crystal  space group  system  method  remark  ω_max(Γ) [cm^-1]  observed
AuNi  Pm-3m  -  EAM (force field)  without LO-TO splitting  188  -
NaCl-type gallium monotelluride  -  +2.25% biaxial strain in the (001) plane, other dimensions held  GGA-PBEsol  without LO-TO splitting  103  unstrained GaTe (monoclinic layered, C2/m): highest zone-centre phonon 280 cm⁻¹ (300 K, Raman spectroscopy)
YNiAuZn  R3m  +2.25% biaxial strain in the (0001) plane, other dimensions held  r²SCAN  without LO-TO splitting  191  -
CuIr3  Cmmm  -1.2% uniaxial strain along [100]  r²SCAN  without LO-TO splitting  225  -
NaSrScF6  P312  -  r²SCAN  doubtful: two programs disagree under PBEsol; without LO-TO splitting  506  -
MgGa2PbN4  I-42m  -  GGA-PBEsol  without LO-TO splitting  596  -
SrMn2F6  P-31m  -  r²SCAN  without LO-TO splitting  422  -
Pb3ZnS4  P4/mmm  -  HSE  without LO-TO splitting  324  -
Fe2CoPt2Ni  P4mm  -  r²SCAN  without LO-TO splitting  259  -
ZrAuIn  F-43m  -  r²SCAN  without LO-TO splitting  175  -
Pb3FeNb2O9  P-3m1  -  r²SCAN  without LO-TO splitting  761  -
AcLuTe3  Cmcm  -  HSE  without LO-TO splitting  161  -
SrMgZn2Ge2  P-3m1  -  GGA-PBEsol  without LO-TO splitting  224  -
Na2SnF6 (sodium hexafluorostannate(IV))  P-31m  -  PET-MAD-S 1.6 (machine-learned potential)  without LO-TO splitting  570  -
Li2CdSiSe4  I-4  -2.4% uniaxial strain along [100]  vdW-DF-cx  without LO-TO splitting  419  -
AgAuCl4 (silver tetrachloroaurate)  C2/c  -1% biaxial strain in the (001) plane  rVV10  without LO-TO splitting  323  -
Hf3Al2B4  R32  -  r²SCAN  without LO-TO splitting  746  -
YMn2Ga2C  P4/mmm  -1% uniaxial strain along [100]  HSE  without LO-TO splitting  552  -
Al2BiSbTe4  P2/m  on the lattice of Al2BiAsTe4  LDA  without LO-TO splitting  244  -
cubic monocalcium silicate perovskite  Pm-3m  +2% uniaxial strain along [001]  rigid-ion Morse (force field)  without LO-TO splitting  826  -
1T-hafnium(IV) selenide  P-3m1  -1.6% uniaxial strain along [1-100]  HSE06+D3  without LO-TO splitting  232  -
CsCl2  C2/m  -  PBEsol+D3(BJ)  without LO-TO splitting  349  -
Na2MgGeSe4  I-4  at 1 GPa  GGA-PBEsol  doubtful: it relaxed to a cell whose proportions differ from the given one's by over 8%; without LO-TO splitting  323  -
MgCd4S2Se3  R3m  -3% uniaxial strain along [0001]  GGA-PBEsol  without LO-TO splitting  314  -
PNO2F6  Cmmm  at 1 GPa  r2SCAN+D3(BJ)  without LO-TO splitting  2457  -
beta-WB  Cmcm  -  r²SCAN  without LO-TO splitting  668  -
ScZr2MgN  P4/mmm  -  SG4  without LO-TO splitting  530  -
HfZrPtS6  P3m1  +2.25% biaxial strain in the (0001) plane  rVV10  without LO-TO splitting  318  -
Ga6P2AsSb3  P3m1  +3.6% uniaxial strain along [0001]  GAM  without LO-TO splitting  319  -
SrCaAg2P2  P-3m1  -  PET-MAD-S 1.6 (machine-learned potential)  without LO-TO splitting  246  -
La4O  Pm-3m  -  MACE-MPA-0 (machine-learned potential)  without LO-TO splitting  270  -
Ti4RuAg  P4/mmm  -  GGA-PBEsol  without LO-TO splitting  333  -